Q: What does GW (G0W0@HSE06) give for monoclinic SrMg₃SnN₄ (strontium magnesium tin nitride) (space group Cm, No. 8) (biaxially strained by +1.5% in the (001) plane)?
A: The calculated direct band gap is 2.483 eV.

Task: estimate the LDA+U result for trigonal NaFeO₆I (space group P312, No. 149).
Answer: calculated bandgap 1.4 eV

Task: estimate the r2SCAN meta-GGA result for rhombohedral ordered In₀.₅Al₀.₅As₀.₇₅Sb₀.₂₅ (space group R3m, No. 160) (+3% uniaxial deformation along [11̄00]).
Answer: a 4.325 Å, c 41.61 Å, density ρ 4.751 g/cc, average nearest-neighbour interatomic distance 2.550 Å, shortest As–X distance (X in the first shell) 2.450 Å and maximum first-shell bond length around arsenic 2.645 Å

Task: estimate the PET-OMat-S (machine-learned potential) result for MgO (space group P3m1).
Answer: softest optical mode frequency at q = 0 (negative if unstable) 85.32 cm⁻¹

Task: estimate the r2SCAN meta-GGA result for orthorhombic Ca₂SnTe₃ (calcium tin telluride) (space group Immm, No. 71) (-2% uniaxial deformation along [010]).
Answer: softest optical mode frequency at q = 0 (negative if unstable) 44.90 cm⁻¹, one-third of the trace of the high-frequency dielectric tensor 11.14 and mean long-wavelength refractive index 3.338

Task: estimate the DFT (PBEsol) result for monoclinic MgGa₂Se₂Te₂ (space group C2, No. 5) (biaxially strained by +2% in the (100) plane).
Answer: softest optical mode frequency at q = 0 (negative if unstable) 58.51 cm⁻¹, one-third of the trace of the high-frequency dielectric tensor 8.057 and mean long-wavelength refractive index 2.838

Task: estimate the r2SCAN meta-GGA result for tetragonal intermetallic Sc₃HgGa₂ (space group P4/mmm, No. 123).
Answer: formation energy from the elements -0.6 eV per atom

Q: What does HSE06 hybrid DFT give for rhombohedral YAl₃O₆ (yttrium aluminum oxide) (space group R3, No. 146)?
A: The calculated bandgap is 6.9 eV.

Task: estimate the optB86b-vdW result for orthorhombic intermetallic MgLa₂ (space group Cmcm, No. 63) (remark: doubtful: it includes the strain energy of another functional's geometry).
Answer: formation energy from the elements -0.1 eV per atom

Task: estimate the HSE06+BSE result for rhombohedral Li₇TaO₆ (lithium tantalum oxide) (space group R3, No. 146) (-2.25% biaxial strain in (112̄0), no Poisson relaxation).
Answer: binding energy of the lowest zero-momentum exciton 1.859 eV, energy of the first bright exciton 4.815 eV and 589 nm refractive index with excitonic contributions included 1.953

Q: What does SevenNet-0 (machine-learned potential) give for hexagonal intermetallic ZrPtZn (space group P6̄2m, No. 189) (lattice fixed to that of ZrPtAl) (remark: without LO-TO splitting)?
A: The highest-frequency Γ mode without LO–TO splitting is 164 cm⁻¹.

Task: estimate the r2SCAN meta-GGA result for rhombohedral ordered Si₀.₅Ge₀.₅ (space group R3̄m, No. 166) (+3% biaxial strain in (112̄0), no Poisson relaxation) (remark: without LO-TO splitting).
Answer: highest-frequency Γ mode without LO–TO splitting 468 cm⁻¹
As measured, Si0.5Ge0.5 (diamond-type random alloy, Fd-3m) has a highest zone-centre phonon of 490 cm⁻¹ (film, 300 K, Raman scattering).

Task: estimate the DFT (PBEsol) result for orthorhombic intermetallic Nb₄Mo₃Pt (space group Pmmm, No. 47).
Answer: volume per atom 16 Å³/atom

Task: estimate the DFT (PBEsol) result for trigonal PbWF₆ (lead tungsten fluoride) (space group P312, No. 149).
Answer: bulk modulus B 25 GPa

Task: estimate the MACE-MPA-0 (machine-learned potential) result for orthorhombic intermetallic WCo₂ (space group Cmcm, No. 63).
Answer: softest optical mode frequency at q = 0 (negative if unstable) 84.78 cm⁻¹

Task: estimate the SevenNet-0 (machine-learned potential) result for tetragonal intermetallic LaZnGa₂ (space group P4/mmm, No. 123).
Answer: volume per atom 22 Å³/atom

Q: What does BEEF-vdW give for tetragonal ordered CsMg₀.₅Cd₀.₅As (space group P4̄m2, No. 115)?
A: The formation energy from the elements is -0.5 eV per atom.

Task: estimate the r2SCAN+SOC result for rhombohedral KLi₃AgNBr₂ (space group R3m, No. 160) (remark: doubtful: it includes the strain energy of another functional's geometry).
Answer: formation energy from the elements -0.9 eV per atom

Task: estimate the DFT (PBEsol) result for tetragonal YMn₂GeSi (space group I4mm, No. 107).
Answer: formation energy from the elements -0.6 eV per atom

Q: What does r2SCAN meta-GGA give for tetragonal YCoSi (yttrium cobalt silicide) (space group P4/nmm, No. 129)?
A: The softest optical mode frequency at q = 0 (negative if unstable) is 140.0 cm⁻¹.

Task: estimate the MACE-MPA-0+D3(BJ) (machine-learned potential) result for Zr3SeS2H3Cl3 (space group Cm).
Answer: maximum zone-centre vibrational frequency of the computational cell 1199 cm⁻¹ and ΔH_mix relative to ZrSHCl (R3m) and ZrSeHCl (R3m) -1.375 meV/atom

Task: estimate the r2SCAN meta-GGA result for monoclinic ordered Ge₀.₅Si₁.₅C₃ (space group Cm, No. 8) (pressure: 10 GPa) (remark: without LO-TO splitting).
Answer: highest-frequency Γ mode without LO–TO splitting 1104 cm⁻¹

Task: estimate the r2SCAN+D3(BJ) result for tetragonal Pd₅SnSe₂ (palladium tin selenide) (space group I4/mmm, No. 139) (+3% biaxial strain in (001), no Poisson relaxation) (remark: doubtful).
Answer: energy difference ΔE with respect to the unstrained lattice 14.17 meV/atom

Task: estimate the DFT (PBEsol) result for HfTi2O6 (space group P-31m).
Answer: formation energy from the elements -3.2 eV per atom

Task: estimate the r2SCAN meta-GGA result for In3Al2GaP6 (space group C2/m).
Answer: density of electronic states g(E) within roughly 0.4 eV on either side of the Fermi level 0.428 states/eV per atom, maximum zone-centre vibrational frequency of the computational cell 286.0 cm⁻¹ and ΔH_mix relative to InAlP₂ (R3̄m) and InGaP₂ (R3̄m) 1.087 meV/atom

Q: What does DFT (PBEsol) give for tetragonal ordered Mg₀.₅Cd₀.₂₅Zn₀.₂₅Se (space group P4̄m2, No. 115) (biaxially strained by -2% in the (110) plane)?
A: The energy difference ΔE with respect to the unstrained lattice is 3.271 meV/atom and the average in-plane stress (σxx + σyy)/2 (tensile > 0) is -1.042 GPa.

Q: What does r2SCAN meta-GGA give for KBiIn2I5Cl (space group P1)?
A: The calculated bandgap is 2.4 eV.

Task: estimate the HISS+SOC result for tetragonal ScNbGe (scandium niobium germanide) (space group P4/nmm, No. 129).
Answer: calculated bandgap 0.0 eV

Q: What does r2SCAN meta-GGA give for orthorhombic ordered AlP₀.₅Sb₀.₅ (space group Pmc2₁, No. 26) ([001] axis strained by +2.4%, remaining dimensions unchanged) (remark: without LO-TO splitting)?
A: The highest-frequency Γ mode without LO–TO splitting is 400 cm⁻¹.

Q: What does PET-OMat-S (machine-learned potential) give for rock-salt GaTe (space group Fm-3m) (remark: without LO-TO splitting)?
A: The highest-frequency Γ mode without LO–TO splitting is 69 cm⁻¹.
Experimentally, GaTe (monoclinic layered, C2/m) has a highest zone-centre phonon of 283 cm⁻¹ (single crystal, 300 K, micro-Raman).

Q: What does WC give for Pd2Zn3 (space group R-3m)?
A: The density of electronic states g(E) within roughly 0.2 eV on either side of the Fermi level is 0.203 states/eV per atom.

Q: What does DFT (PBEsol) give for B2 barium telluride (pressure: 1.5 GPa) (remark: without LO-TO splitting)?
A: The highest-frequency Γ mode without LO–TO splitting is 82 cm⁻¹.